PBEsol gives SrCoOSe [P63mc] (compare: mixture) a volume V from the PBE functional revised for solids (PBEsol) of 18.85 Å3/atom, a PBEsol formation energy of -1.455 eV/atom and a maximum local magnetic moment (PBEsol) of 1.82 μ_B.
PBEsol predicts that rhombohedral double perovskite Ba2BiTaO6 (compare: mixture) has a volume V from the PBE functional revised for solids (PBEsol) of 15.53 Å3/atom and a PBEsol formation energy of -2.618 eV/atom.
PBEsol predicts that cubic Laves phase LaPt2 (compare: elements) has a volume V from the PBE functional revised for solids (PBEsol) of 19.39 Å3/atom and a PBEsol formation energy of -1.072 eV/atom. Measurements on LaPt2 (Fd-3m) find a volume of 19.43 Å³/atom (diffraction).
PBEsol gives LiMgSbO4 [C2/m] (compare: mixture) a volume V from the PBE functional revised for solids (PBEsol) of 10.49 Å3/atom and a PBEsol formation energy of -2.002 eV/atom.